Relaxed structures from a DFT study of interstitial As in TiO2 (P42/mnm)

They can include metastable forms and reference structures, such as a clean host or a free molecule. Learned potentials proposed many of the starting structures, and made any amorphous part.

A periodic cell (AsO52Ti26, charge +3), relaxed in r2SCAN with forces of up to 0.26 eV/Å left:
79
Lattice="9.1927 0 -2.9531 0 4.5963 -8.8593 4.5963 9.1927 0" pbc="T T T"
Ti 6.766 6.936 -10.358
O 9.944 8.273 -10.361
O 8.238 10.086 -10.362
Ti 11.406 11.391 -10.359
O 10.121 12.878 -10.401
O 8.187 5.435 -10.324
O 3.42 7.76 -9.005
Ti 4.673 4.44 -8.929
Ti 9.095 4.478 -8.875
O 1.211 6.054 -8.883
O 10.404 6.052 -8.857
O 7.77 7.761 -8.895
Ti 4.609 9.401 -8.949
O 10.538 10.569 -8.879
O 5.983 10.659 -8.874
O 7.843 12.324 -8.903
O 12.391 12.298 -8.892
O 5.763 6.115 -8.778
Ti 9.114 9.26 -8.822
O 0.908 3.733 -7.402
O 5.584 3.665 -7.411
O 3.668 5.206 -7.406
O 8.219 5.411 -7.391
As 1.71 6.837 -7.392
Ti 7.079 6.87 -7.406
Ti 4.149 6.986 -7.403
O 10.094 8.314 -7.426
O 5.491 8.366 -7.408
O 3.642 10.06 -7.404
O 8.233 10.066 -7.379
O 12.878 10.081 -7.358
Ti 11.519 11.464 -7.358
Ti 6.913 11.564 -7.411
O 10.556 5.998 -5.951
O 5.773 6.122 -6.039
O 3.245 3.132 -5.906
O 7.816 3.133 -5.908
Ti 4.663 4.428 -5.894
Ti 9.247 4.533 -5.905
O 7.803 7.748 -5.921
Ti 9.236 9.179 -5.944
Ti 4.615 9.386 -5.862
O 10.55 10.594 -5.915
O 5.979 10.662 -5.935
O 3.429 7.763 -5.797
O 0.909 3.698 -4.46
O 3.645 5.427 -4.485
O 8.196 5.449 -4.507
Ti 6.785 6.938 -4.482
Ti 11.395 6.908 -4.456
O 10.078 8.297 -4.45
O 8.251 10.064 -4.458
Ti 6.918 2.242 -4.426
Ti 2.304 2.282 -4.42
O 5.542 3.705 -4.419
O 10.098 3.722 -4.419
Ti 2.366 6.888 -4.404
O 5.556 8.385 -4.427
O 12.831 10.036 -4.441
O 5.926 1.408 -2.959
O 3.21 3.177 -2.964
O 7.758 3.159 -2.953
Ti 4.574 4.625 -2.997
Ti 9.033 4.656 -3.038
O 5.937 6.039 -2.998
O 10.521 5.974 -2.987
O 12.365 7.72 -2.977
O 3.2 7.774 -2.968
O 7.785 7.76 -3.012
Ti 9.115 9.227 -2.991
O 1.381 1.422 -2.946
Ti 13.628 9.122 -2.925
Ti 4.635 9.164 -2.906
Ti 6.89 6.923 -1.55
O 3.637 0.819 -1.478
Ti 2.339 2.296 -1.511
O 5.536 3.792 -1.522
O 3.655 5.51 -1.536
O 5.5 8.313 -1.462

A periodic cell (AsO128Ti64, charge +3), relaxed in r2SCAN:
193
Lattice="-9.1927 -9.1927 0 9.1927 -9.1927 0 0 -9.1927 11.8124" pbc="T T T"
O 1.364 -12.373 0
O 3.174 -10.582 0
O 7.784 -10.582 0.002
Ti 4.573 -9.178 0.012
O 1.356 -7.784 0.004
O 5.974 -7.786 0.005
O 3.171 -5.993 0.01
Ti -0.003 -4.567 0.002
Ti 4.574 -4.596 0.013
O 1.361 -3.183 0.007
O -3.428 -7.655 0.119
O -0.919 -17.478 1.477
Ti -2.313 -16.073 1.477
As 1.765 -16.144 1.478
O -3.716 -14.685 1.479
O 0.8 -14.707 1.479
O -5.524 -12.895 1.481
O -0.895 -12.897 1.477
O 3.654 -12.865 1.479
Ti -6.92 -11.49 1.477
Ti -2.265 -11.536 1.48
Ti 2.237 -11.451 1.479
Ti 6.891 -11.461 1.48
O -8.284 -10.059 1.478
O -3.628 -10.128 1.478
O 0.874 -10.069 1.479
O 5.484 -10.079 1.48
O -5.53 -8.569 1.479
O -0.959 -8.31 1.479
O 3.667 -8.288 1.48
Ti -2.125 -6.864 1.475
Ti 2.262 -6.896 1.477
Ti -5.012 -6.794 1.48
O 0.864 -5.49 1.478
O -3.699 -5.395 1.48
O -0.94 -3.691 1.479
O -3.427 -7.655 2.842
O -3.218 -16.978 2.95
Ti -4.613 -13.793 2.949
O -7.832 -12.376 2.949
O 3.171 -5.993 2.948
Ti -0.068 -18.436 2.968
O 1.26 -16.918 2.974
O -1.42 -15.174 2.965
Ti -0.044 -13.736 3.031
Ti 4.583 -13.559 3.038
O -3.211 -12.397 2.963
O 1.364 -12.373 2.959
O 5.991 -12.324 2.966
O -5.978 -10.655 2.971
O -1.388 -10.62 2.962
O 3.175 -10.582 2.96
O 7.783 -10.582 2.958
Ti -4.56 -9.365 2.997
Ti -0.028 -9.197 2.987
Ti 4.571 -9.178 2.951
O 1.357 -7.783 2.953
O -1.415 -6.001 2.975
Ti -0.001 -4.567 2.954
O 3.436 -15.199 3.075
O 0.899 -19.262 4.422
O -0.935 -17.496 4.446
O 3.65 -17.543 4.413
Ti -2.309 -16.087 4.416
O -3.72 -14.685 4.432
O 0.929 -14.661 4.418
O -5.529 -12.898 4.429
O 8.262 -12.877 4.428
Ti -2.301 -11.51 4.427
Ti 2.249 -11.435 4.44
O 0.871 -10.061 4.439
O 5.487 -10.075 4.433
O -0.984 -8.299 4.408
O 3.673 -8.286 4.429
Ti 2.276 -6.885 4.407
Ti -2.409 -6.846 4.448
O 0.878 -5.478 4.427
Ti 2.375 -16.076 4.506
O 5.532 -14.582 4.462
O -0.921 -12.902 4.462
O 3.663 -12.84 4.48
Ti -6.923 -11.511 4.463
Ti 6.896 -11.452 4.498
O -3.662 -10.086 4.466
O 1.361 -21.573 5.913
O -1.395 -19.774 5.924
O 3.178 -19.787 5.906
Ti 0.012 -18.364 5.906
Ti 4.548 -18.369 5.947
O -3.228 -16.97 5.915
O 1.394 -16.964 5.902
O 5.935 -16.957 5.901
O -6.015 -15.187 5.903
O -1.405 -15.191 5.909
O 3.207 -15.183 5.926
O 7.762 -15.193 5.888
Ti -4.623 -13.782 5.883
Ti 0.023 -13.823 5.947
Ti 9.142 -13.782 5.89
O -3.216 -12.384 5.903
O 1.368 -12.374 5.91
O 5.977 -12.351 5.922
O -1.403 -10.593 5.906
O 3.17 -10.572 5.911
Ti 4.593 -9.188 5.892
Ti -0.071 -9.149 5.916
O 1.36 -7.778 5.896
Ti 4.606 -13.762 5.973
Ti -6.922 -16.093 7.332
Ti -2.309 -11.483 7.349
O -0.921 -22.09 7.388
Ti -2.307 -20.675 7.423
Ti 2.262 -20.661 7.399
O -3.711 -19.269 7.389
O 0.879 -19.255 7.396
O -5.529 -17.484 7.378
O -0.928 -17.469 7.379
O 3.664 -17.485 7.391
Ti -2.319 -16.077 7.364
Ti 2.272 -16.093 7.437
Ti 6.876 -16.075 7.4
O -8.306 -14.691 7.368
O -3.705 -14.665 7.374
O 0.887 -14.691 7.403
O 5.487 -14.667 7.398
O -5.52 -12.874 7.371
O -0.921 -12.898 7.382
O 3.671 -12.875 7.4
Ti 2.263 -11.475 7.37
O -3.713 -10.078 7.383
O 0.879 -10.063 7.374
O -0.927 -8.277 7.39
Ti 0.025 -23.012 8.823
Ti -4.65 -18.368 8.824
O -5.984 -15.181 8.841
Ti -4.588 -13.757 8.801
O -1.394 -10.58 8.846
O -3.217 -21.576 8.867
O 1.368 -21.567 8.859
O -1.403 -19.785 8.866
O 3.17 -19.764 8.861
Ti 4.584 -18.384 8.881
Ti -0.071 -18.341 8.858
O -7.796 -16.964 8.869
O -3.258 -16.955 8.869
O 1.359 -16.971 8.873
O 5.964 -16.97 8.853
O -1.43 -15.194 8.881
O 3.179 -15.188 8.867
O 7.788 -15.191 8.86
Ti -0.048 -13.78 8.881
Ti 4.567 -13.78 8.891
O 1.361 -12.38 8.857
O -3.214 -12.35 8.851
O 3.178 -10.594 8.863
Ti 0.017 -9.174 8.865
O -0.921 -22.094 10.308
O 3.663 -22.032 10.292
Ti -2.304 -20.702 10.345
Ti 2.243 -20.632 10.335
O -3.662 -19.278 10.305
O 0.87 -19.253 10.331
O 5.487 -19.267 10.339
O 3.672 -17.479 10.343
O 8.257 -17.496 10.324
Ti -6.821 -16.064 10.262
Ti 6.873 -16.087 10.343
Ti -2.408 -16.034 10.314
O 0.879 -14.67 10.343
O 5.471 -14.685 10.341
O -3.66 -14.581 10.31
O -0.93 -12.876 10.341
O 3.663 -12.897 10.342
Ti 2.264 -11.5 10.308
Ti -2.294 -11.447 10.275
O 0.899 -10.068 10.346
O 0.931 -23.851 10.351
O -5.541 -17.541 10.356
O -0.984 -17.491 10.363
Ti 2.276 -16.078 10.362
Ti -0.057 -22.934 11.742
Ti 4.586 -22.751 11.735
O -5.756 -15.199 11.696
O 1.263 -26.109 11.794
O -1.42 -24.367 11.801
O -3.211 -21.59 11.807
O 5.992 -21.515 11.805
O -5.977 -19.847 11.798
O -1.388 -19.812 11.808
Ti -4.561 -18.548 11.77
Ti -0.03 -18.39 11.786
Ti 9.113 -18.422 11.804
O -1.415 -15.191 11.794

A periodic cell (AsO52Ti26, charge +3), relaxed in HSE06 with forces of up to 0.24 eV/Å left:
79
Lattice="9.1927 0 -2.9531 0 4.5963 -8.8593 4.5963 9.1927 0" pbc="T T T"
Ti 6.753 6.966 -10.356
O 9.923 8.261 -10.359
O 8.249 10.089 -10.37
Ti 11.404 11.383 -10.352
O 10.103 12.874 -10.387
O 8.201 5.423 -10.33
O 3.429 7.762 -9.004
Ti 4.678 4.436 -8.93
Ti 9.08 4.48 -8.883
O 1.211 6.047 -8.882
O 10.402 6.042 -8.865
O 7.75 7.756 -8.883
Ti 4.614 9.405 -8.949
O 5.991 10.649 -8.877
O 10.548 10.563 -8.886
O 7.821 12.335 -8.896
O 12.373 12.312 -8.881
O 5.781 6.101 -8.778
Ti 9.111 9.263 -8.822
O 5.563 3.648 -7.407
O 0.882 3.717 -7.402
O 3.706 5.235 -7.403
O 8.229 5.414 -7.389
As 1.689 6.831 -7.395
Ti 7.087 6.847 -7.404
Ti 4.112 7.003 -7.401
O 10.079 8.319 -7.425
O 5.456 8.353 -7.403
O 3.662 10.081 -7.403
O 8.251 10.066 -7.389
O 12.893 10.088 -7.362
Ti 6.898 11.574 -7.417
Ti 11.522 11.462 -7.349
O 5.792 6.109 -6.03
Ti 9.246 9.176 -5.952
O 3.227 3.14 -5.916
O 7.798 3.131 -5.908
Ti 4.667 4.42 -5.893
Ti 9.26 4.522 -5.905
O 10.577 5.999 -5.949
O 7.789 7.745 -5.927
Ti 4.611 9.39 -5.855
O 5.991 10.649 -5.93
O 10.563 10.584 -5.916
O 3.437 7.766 -5.797
O 0.894 3.694 -4.456
O 3.658 5.429 -4.476
O 8.222 5.444 -4.493
Ti 6.785 6.963 -4.483
O 10.067 8.293 -4.456
O 8.268 10.066 -4.451
Ti 6.923 2.235 -4.424
Ti 2.306 2.284 -4.432
O 5.517 3.7 -4.424
O 10.088 3.724 -4.429
Ti 2.379 6.891 -4.394
Ti 11.378 6.907 -4.447
O 5.555 8.384 -4.419
O 12.836 10.032 -4.446
O 5.941 1.408 -2.954
O 3.198 3.175 -2.96
O 7.742 3.157 -2.963
Ti 4.582 4.647 -3.002
Ti 9.029 4.653 -3.045
O 5.954 6.038 -3.003
O 10.538 5.977 -2.981
O 12.349 7.73 -2.981
O 3.186 7.768 -2.979
O 7.777 7.762 -3.004
Ti 9.117 9.241 -2.992
O 1.402 1.424 -2.945
Ti 13.61 9.122 -2.926
Ti 4.656 9.169 -2.897
Ti 6.902 6.923 -1.55
O 3.652 0.824 -1.485
Ti 2.36 2.3 -1.525
O 5.532 3.793 -1.529
O 3.677 5.511 -1.531
O 5.485 8.308 -1.475

A periodic cell (AsO52Ti26, charge +3), relaxed in DD-RSH-CAM with forces of up to 0.19 eV/Å left:
79
Lattice="9.1927 0 -2.9531 0 4.5963 -8.8593 4.5963 9.1927 0" pbc="T T T"
Ti 6.763 6.969 -10.355
O 9.902 8.251 -10.358
O 8.254 10.093 -10.369
Ti 11.411 11.389 -10.355
O 10.093 12.87 -10.384
O 8.211 5.42 -10.33
O 3.434 7.766 -9.004
Ti 4.614 9.402 -8.954
Ti 4.669 4.44 -8.927
Ti 9.08 4.475 -8.887
O 1.209 6.046 -8.879
O 10.402 6.039 -8.867
O 7.741 7.757 -8.877
O 5.999 10.65 -8.88
O 10.555 10.559 -8.891
O 7.811 12.339 -8.894
O 12.362 12.311 -8.879
O 5.799 6.096 -8.786
Ti 9.111 9.26 -8.823
O 5.549 3.636 -7.406
O 0.875 3.704 -7.402
O 3.721 5.235 -7.403
O 8.24 5.412 -7.391
As 1.666 6.824 -7.394
Ti 7.075 6.828 -7.405
Ti 4.098 7.003 -7.4
O 10.072 8.321 -7.423
O 5.437 8.352 -7.404
O 3.673 10.089 -7.403
O 8.26 10.069 -7.39
O 12.9 10.094 -7.363
Ti 11.511 11.46 -7.352
Ti 6.893 11.563 -7.415
O 5.809 6.108 -6.025
O 3.219 3.143 -5.917
O 7.79 3.13 -5.907
Ti 4.663 4.426 -5.897
Ti 9.252 4.52 -5.91
O 10.585 5.998 -5.948
O 7.782 7.746 -5.935
Ti 9.238 9.179 -5.944
Ti 4.615 9.387 -5.852
O 6.001 10.648 -5.926
O 10.569 10.582 -5.913
O 3.439 7.77 -5.795
O 0.887 3.69 -4.455
O 3.666 5.432 -4.474
O 8.235 5.447 -4.493
Ti 6.796 6.972 -4.482
O 10.064 8.292 -4.457
Ti 6.919 2.237 -4.423
Ti 2.309 2.287 -4.431
O 5.508 3.699 -4.426
O 10.083 3.723 -4.43
Ti 2.376 6.892 -4.39
Ti 11.382 6.903 -4.448
O 5.551 8.388 -4.415
O 12.841 10.033 -4.443
O 8.275 10.069 -4.449
O 5.948 1.408 -2.951
O 3.193 3.176 -2.958
O 7.736 3.161 -2.965
Ti 4.593 4.653 -3
Ti 9.034 4.654 -3.043
O 5.962 6.042 -3.006
O 10.544 5.976 -2.982
O 12.34 7.732 -2.982
O 3.178 7.768 -2.98
O 7.769 7.768 -3.003
Ti 9.131 9.237 -2.993
O 1.41 1.425 -2.941
Ti 13.615 9.117 -2.929
Ti 4.651 9.181 -2.901
O 3.662 0.827 -1.487
Ti 2.364 2.303 -1.528
O 5.533 3.794 -1.531
O 3.685 5.515 -1.531
Ti 6.902 6.922 -1.549
O 5.476 8.309 -1.477

A periodic cell (AsO52Ti26, charge +1), relaxed in r2SCAN with forces of up to 0.12 eV/Å left:
79
Lattice="9.1927 0 -2.9531 0 4.5963 -8.8593 4.5963 9.1927 0" pbc="T T T"
Ti 9.163 4.711 -11.703
O 9.95 8.22 -10.351
O 8.261 10.102 -10.362
Ti 11.464 11.421 -10.386
O 10.119 12.867 -10.398
Ti 6.788 6.875 -10.341
O 8.024 5.401 -10.244
O 3.38 7.83 -8.987
Ti 4.639 9.389 -8.962
Ti 4.676 4.456 -8.946
O 7.757 7.768 -8.874
O 6.018 10.634 -8.873
O 10.552 10.561 -8.889
O 12.39 12.293 -8.863
O 7.817 12.368 -8.917
Ti 9.074 4.463 -8.789
O 5.756 6.114 -8.77
Ti 9.159 9.25 -8.845
O 10.366 6.019 -8.592
O 0.902 3.717 -7.367
O 5.573 3.666 -7.423
O 3.666 5.218 -7.405
O 8.164 5.408 -7.352
As 1.419 6.54 -7.387
Ti 7.016 6.884 -7.401
Ti 3.964 7.008 -7.428
O 5.431 8.321 -7.398
O 10.104 8.335 -7.408
O 3.681 10.094 -7.404
O 8.25 10.078 -7.393
O 12.864 10.074 -7.359
Ti 6.913 11.559 -7.41
Ti 11.498 11.44 -7.341
O 5.805 6.097 -6.001
O 5.984 10.639 -5.956
O 3.253 3.147 -5.934
O 7.81 3.138 -5.914
Ti 4.672 4.45 -5.896
Ti 9.245 4.599 -5.866
O 10.569 6.001 -5.902
O 7.791 7.763 -5.928
Ti 9.223 9.179 -5.948
Ti 4.602 9.367 -5.852
O 10.543 10.6 -5.908
O 3.352 7.791 -5.84
O 3.677 5.458 -4.486
O 8.217 5.457 -4.465
Ti 6.785 6.94 -4.477
O 10.086 8.299 -4.457
O 8.258 10.066 -4.473
Ti 2.31 2.287 -4.434
Ti 6.947 2.27 -4.422
O 0.876 3.683 -4.43
O 5.566 3.723 -4.433
O 10.105 3.728 -4.431
Ti 2.35 6.869 -4.4
Ti 11.487 6.985 -4.426
O 5.524 8.348 -4.434
O 12.819 10.043 -4.441
O 1.388 1.404 -3.059
O 3.242 3.211 -3.063
O 5.924 1.424 -2.991
Ti 4.596 4.61 -2.988
Ti 9.099 4.651 -2.986
O 5.972 6.022 -3.005
O 10.563 5.967 -2.972
O 3.2 7.798 -2.957
O 7.775 7.791 -3.006
Ti 9.139 9.243 -3.005
O 7.792 3.138 -2.935
O 12.38 7.769 -2.95
Ti 4.65 9.185 -2.866
Ti 6.885 6.94 -1.555
O 3.732 0.872 -1.512
Ti 2.361 2.334 -1.537
O 5.521 3.776 -1.524
O 3.69 5.537 -1.54
O 5.452 8.231 -1.48
O 1.357 1.286 -0.519
